First-principles data

Formula & Symmetry & Case & Theory & Result & experiment \\
\hline
Pb5SnO6 & Pm & - & rVV10 & lattice constant a 6.392 Å; lattice constant b 4.106 Å; lattice constant c 9.401 Å; density 8.470 g/cm³; mean distance to the nearest neighbour 2.297 Å; β of the conventional cell 96.41 ° & - \\
Cd2Sn2GeO8 & P-1 & vanadium atom occupying a tin lattice site, 1 in 4 & r²SCAN & lattice constant a 3.098 Å; lattice constant b 7.226 Å; lattice constant c 8.162 Å; mean distance from the doped site to its 6 nearest neighbours 1.971 Å; change in volume per atom -2.533 % & - \\
GaAl2As2Sb & P3m1 & - & GGA-PBEsol & lattice constant a 4.129 Å; lattice constant c 10.12 Å; density 4.393 g/cm³; mean distance to the nearest neighbour 2.492 Å; shortest distance between two atoms 2.462 Å & - \\
ordered HfTa1.5Nb0.5N3 & P-6m2 & - & GGA-PBEsol & lattice constant a 2.992 Å; lattice constant c 16.60 Å & - \\
CaF2 & Fm-3m & - & GGA-PBE & lattice constant a 5.511 Å; density 3.098 g/cm³; mean distance to the nearest neighbour 2.387 Å; mean distance from Ca to its 8 nearest neighbours 2.387 Å & a = 5.462 Å (X-ray powder diffraction standard), density 3.18 g/cm³ (CaF2 type) \\
Sc2ZrAs2S2 & Pmmm & - & GGA-PBEsol & lattice constant a 5.170 Å; lattice constant b 5.268 Å; lattice constant c 5.301 Å & - \\
SnSSe & P1 & Ga substituting for Sn (next to 5 S and 1 Se), 1 in 8 & PBE+D3(BJ) & lattice constant a 3.750 Å; lattice constant b 6.509 Å; lattice constant c 11.84 Å; mean distance from the doped site to its 6 nearest neighbours 2.543 Å; change in volume per atom -4.196 % & - \\
HfSeTe & P3m1 & phosphorus atom occupying a selenium lattice site, 1 in 9 & PBE+D3(BJ) & lattice constant a 3.782 Å; lattice constant c 6.366 Å; mean distance from the doped site to its 3 nearest neighbours 2.514 Å; change in volume per atom -0.620 % & - \\
Na8Cu4Ti4S15Cl & P-6m2 & - & GGA-PBEsol & lattice constant a 8.032 Å; lattice constant c 11.70 Å & - \\
wurtzite-derived MgGeN2 & - & oxygen atom occupying a nitrogen lattice site (site 2 of 2), 1 in 16 & DFT-LDA & lattice constant a 5.491 Å; lattice constant b 6.579 Å; lattice constant c 5.175 Å; mean distance from the doped site to its 4 nearest neighbours 2.003 Å; change in volume per atom 1.275 % & - \\
Sn2SbS2I3 & Cmc21 & - & rev-vdW-DF2 & lattice constant a 4.296 Å; lattice constant b 14.39 Å; lattice constant c 16.54 Å; density 5.224 g/cm³; mean distance to the nearest neighbour 2.782 Å; mean spacing of the layers 7.193 Å & Sn2SbS2I3 (orthorhombic, Cmcm): density 5.44 g/cm³ (X-ray density) \\
tetragonal BaTiO3 & P4mm & - & GGA-PBE & lattice constant a 3.996 Å; lattice constant c 4.227 Å; density 5.735 g/cm³; mean distance to the nearest neighbour 2.093 Å; mean distance from Ba to its 4 nearest neighbours 2.819 Å & a = 3.992, c = 4.038 Å (tetragonal perovskite, 300 K, high-resolution XRD), density 6.08 g/cm³ (tetragonal, 293 K) \\
LiAl & R-3m & mercury atom occupying an aluminum lattice site, under +2% of biaxial strain in the (111) plane, 1 in 16 & GGA-PBEsol & lattice constant a 4.558 Å; lattice constant c 10.97 Å; mean distance from the doped site to its 8 nearest neighbours 2.757 Å; change in volume per atom 0.378 % & - \\
zinc-blende BeS & - & - & GGA-PBE & lattice constant a 4.885 Å; density 2.340 g/cm³; mean distance to the nearest neighbour 2.115 Å; mean distance from S to its 4 nearest neighbours 2.115 Å & a = 4.86 Å (sphalerite, powder), density 2.36 g/cm³ (cubic, 298 K) \\
tetragonal scheelite BiVO4 & I41/a & chlorine atom occupying an oxygen lattice site, 3.12% Cl & r²SCAN & lattice constant a 5.182 Å; lattice constant c 11.74 Å; mean distance from the doped site to its nearest neighbour 2.326 Å; change in volume per atom 3.396 % & - \\
1T-PtSe2 & P-3m1 & - & PBE+D3(BJ) & lattice constant a 3.771 Å; lattice constant c 4.806 Å; density 9.904 g/cm³; mean distance to the nearest neighbour 2.527 Å; mean spacing of the layers 4.806 Å & a = 3.724, c = 5.062 Å (trigonal, C6), density 9.53 g/cm³ \\
ordered In0.5Ga0.5N & P3m1 & - & GGA-PBE & lattice constant a 3.398 Å; lattice constant c 5.562 Å; density 6.345 g/cm³; mean distance to the nearest neighbour 2.017 Å; shortest distance between two atoms 1.946 Å & - \\
ordered Mg0.5Zn0.5O & R-3m & - & GGA-PBE & lattice constant a 3.041 Å; lattice constant c 14.81 Å & - \\
bcc Ta & - & - & GGA-PBEsol & lattice constant a 3.283 Å; density 16.98 g/cm³; mean distance to the nearest neighbour 2.844 Å; shortest distance between two atoms 2.844 Å & a = 3.296 Å (polycrystal, 298 K), density 16.6 g/cm³ (cubic) \\
ZnSnO3 & C2/m & - & GGA-PBEsol & lattice constant a 12.87 Å; lattice constant b 3.240 Å; lattice constant c 6.065 Å; density 6.284 g/cm³; mean distance to the nearest neighbour 1.961 Å; β of the conventional cell 104.0 ° & - \\
TaWSe2Te2 & P3m1 & iodine atom occupying a tellurium lattice site (next to 3 W), 12.5% I & rev-vdW-DF2 & lattice constant a 3.499 Å; lattice constant c 13.35 Å; mean distance from the doped site to its 3 nearest neighbours 2.765 Å; change in volume per atom -1.164 % & - \\
β-InSe & P63/mmc & - & PBE+D3(BJ) & lattice constant a 4.031 Å; lattice constant c 16.88 Å & a = 4, c = 16.62 Å (β, exfoliated flakes, X-ray diffraction) \\
ordered LiIn0.5Al0.5S2 & I-4 & - & GGA-PBEsol & lattice constant a 5.611 Å; lattice constant c 10.64 Å & - \\
AlN & F-43m & - & GGA-PBE & lattice constant a 4.406 Å & a = 4.38 Å (zincblende, metastable polytype) \\